First-principles data

HSE03 run on Nb₂Ru₃Co in R3̄m, rhombohedral finished: lowest zone-center optical phonon frequency (negative if imaginary) = -149.8 cm-1
DFT-PBEsol run on MgS₂ in Pnnm, orthorhombic finished: lowest zone-center optical phonon frequency (negative if imaginary) = 76.74 cm-1, κl,avg (300 K) = 10.06 W/(m·K), average κL at 300 K (isotopically pure) = 10.22 W/(m·K)
PET-OMat-S (machine-learned potential) run on Ti₂ZrRh in P4/mmm, tetragonal finished: bulk modulus K = 122 GPa
SevenNet-0 (machine-learned potential) run on Sr₅Te₃SSe in Cm, monoclinic finished: bulk modulus K = 35 GPa
mBEEF run on Zr6AlO in R-3 finished: electronic DOS in a window of about ±0.2 eV centered on the Fermi energy = 0.831 states/eV per atom
r2SCAN+D3(BJ) run on AlGaTe₂ in Cm, monoclinic finished: hole effective mass mh* harmonically averaged over directions = 0.591 m0, frequency of the highest optical mode at Γ in the computed cell = 384.2 cm-1, E_mix (ref. GaTe and AlTe, both C2/m) = -13.05 meV/atom
DFT-r2SCAN run on CaMnCr₄Se₈ in F4̄3m, cubic, -1% uniaxial deformation along [111] (remark: without LO-TO splitting) finished: highest-frequency Γ mode without LO–TO splitting = 288 cm-1
DFT-PBEsol run on Hg₄STe₃ in R3m, rhombohedral finished: bulk modulus K = 44 GPa
DFT-HSE06 run on Ag2FeSnS4 in Fmm2 finished: atomic volume = 23.4 Å3/atom [measured: Ag2FeSnS4 (I-42m): volume = 22.57 Å³/atom (diffraction)]
DFT (LDA) run on Hg3PClI2 in Pm finished: enthalpy of formation = -0.54 eV atom⁻¹
DFT-PBEsol run on Cs₃InP₂ in Ibam, orthorhombic finished: G_VRH = 9.16 GPa, modulus of elasticity (Hill average) = 23.17 GPa, νH = 0.265, polycrystalline longitudinal sound velocity = 2.564 km s⁻¹, S-wave velocity of the polycrystalline material = 1.450 km s⁻¹
revPBE0+SOC run on MgHfF₆ in R3̄, rhombohedral, same cell size and shape as MgTiF₆ (remark: without LO-TO splitting) finished: highest-frequency Γ mode without LO–TO splitting = 659 cm-1
DFT-PBEsol run on calcium metaantimonate in C2/m, monoclinic finished: atomic volume = 14.1 Å3/atom [measured: CaSb2O6 (P-31m): volume = 13.27 Å³/atom (294 K, diffraction)]
DFT-PBEsol run on La2GaTe in R-3m finished: bulk modulus K = 55 GPa
DFT-PBEsol run on Y₃SeP₂ in Immm, orthorhombic finished: Debye characteristic temperature from elastic data = 406.2 K
DFT-PBEsol run on LaPtSiN in P4/nmm finished: enthalpy of formation = -1.30 eV atom⁻¹
MACE-MPA-0 (machine-learned potential) run on A15 V₃Au in Pm3̄n, cubic, ε_biax = -1.2% in the (001) plane finished: E_strain = 2.009 meV/atom, mean in-plane stress σ∥ (positive = tensile) = -2.327 GPa
DFT-r2SCAN run on RhPtNi2Ge2 in P4mm finished: electronic DOS in a window of about ±0.2 eV centered on the Fermi energy = 0.417 states/eV per atom, Drude plasma energy ħω_p averaged over directions = 3.667 eV, ħω_p,ab = 3.718 eV, c-axis Drude plasma frequency = 3.564 eV, ρ0λ averaged over transport directions = 16.30 10⁻¹⁶ Ω m², basal-plane ρλ = 16.52 10⁻¹⁶ Ω m²
SCAN+rVV10 run on W₂Ru₆Al₃Ga in I4mm, tetragonal finished: electronic DOS in a window of about ±0.4 eV centered on the Fermi energy = 0.491 states/eV per atom
DFT-r2SCAN run on Ca2Zn3S4Te in R3m finished: density = 3.493 g/cm³, mean distance to the closest neighbouring atom = 2.467 Å, lattice constant a = 4.062 Å, unit-cell edge length c = 53.11 Å, average distance from the Ca site to the atoms in its nearest-neighbour shell = 2.764 Å
OFR2 run on NbRuMo₄ in Cmm2, orthorhombic finished: computed E_gap = 0.00 eV
LDA (VWN) run on hafnium disilicide in P6₂22, hexagonal finished: computed E_gap = 0.00 eV [measured: HfSi2 (Cmcm): band gap = 0 eV (metallic, no gap)]
DFT-r2SCAN run on Ta3Nb in Cmcm finished: electron-phonon coupling strength λ = 1.117, electronic MFP λe (T = 300 K) = 2.683 nm
optB88-vdW run on RbKAuAs in P2₁/m, monoclinic finished: G_VRH = 9.92 GPa, modulus of elasticity (Hill average) = 25.84 GPa, νH = 0.303, polycrystalline longitudinal sound velocity = 2.585 km s⁻¹, S-wave velocity of the polycrystalline material = 1.375 km s⁻¹